Calculated properties

Calculations on YErNi₆Si₄ (P6/mmm, no. 191) with PET-OMat-S (machine-learned potential) (remark: not the ground state) yield a volume per atom of 13.8 Å^3/atom.
With PBEsol, we obtain for Co₄NiCu₂ (C2/m, no. 12) a volume per atom of 10.7 Å^3/atom.
Calculations on Ru₈CoRhNi₆ (Cm, no. 8) with PBEsol yield a volume per atom of 12.2 Å^3/atom.
With PBEsol, we obtain for Hf2TiRu2NiGa2Al (Pm) a volume per atom of 15.5 Å^3/atom.
With PET-OMat-S (machine-learned potential), we obtain for Sn₂BiSbTe₅ (Cm, no. 8) a volume per atom of 35.7 Å^3/atom.
With r²SCAN, we obtain for GaPtAg₆ (P4/mmm, no. 123) a volume per atom of 16.8 Å^3/atom.
Calculations on LaRh (P2₁/m, no. 11) with r²SCAN yield a volume per atom of 23.6 Å^3/atom.
With r²SCAN, we obtain for PdAuIn (R3̄m, no. 166) a volume per atom of 19.5 Å^3/atom.
Calculations on Ba₂SrMnO₆ (Fm3̄m, no. 225) with SevenNet-l3i5 (machine-learned potential) yield a volume per atom of 16.0 Å^3/atom.
Calculations on gamma′-TaCo₃ with PBEsol yield a volume per atom of 11.5 Å^3/atom. When it is measured, the volume is 12.36 Å³/atom (diffraction).
Calculations on HfSn₃S₄Se₄ (Cm, no. 8) with HSE06+D3 yield a volume per atom of 25.1 Å^3/atom.
Calculations on NbRu₂Fe (P4/mmm, no. 123) with r²SCAN yield a volume per atom of 14.6 Å^3/atom.